At the optB88-vdW+SOC level, Fe₃Ni₂ (P-3m1, trigonal) (in the unit cell of Al₃Ni₂) shows a magnetic moment of 1.9 μ_B/atom. Experiment gives unstrained Fe0.6Ni0.4 (alloy, Fm-3m) a saturation moment per atom of 1.673 μB (5 K, SQUID magnetometry).

According to PBEsol+SOC, Gd3Ga5O12 (Ia-3d) has a magnetic moment of 1.0 μ_B/atom.

According to AM05, TiW3C2N2 (P3m1) has a magnetic moment of 0.0 μ_B/atom.

At the HSE06 level, UAgP₂ (I4/mmm, tetragonal) shows a magnetic moment of 0.5 μ_B/atom.

At the PBEsol level, Sr₃NiAs₂O₉ (P-3m1, trigonal) (in the unit cell of Sr₃NiSb₂O₉) shows a magnetic moment of 0.1 μ_B/atom.

At the vdW-DF2 level, shandite-type Co₃Sn₂S₂ shows a magnetic moment of 0.1 μ_B/atom. In the lab, Co3Sn2S2 (R-3m) shows a saturation moment per atom of 0.1412 μB (single crystal, 50 K, saturation magnetisation from M-H loop).

At the SCAN level, Fe₅Ga (P-3m1, trigonal) shows a magnetic moment of 2.1 μ_B/atom.

At the HISS level, SrCo3B (Imma) (remark: doubtful: it relaxed to a cell whose proportions differ from the given one's by over 8%) shows a magnetic moment of 1.0 μ_B/atom.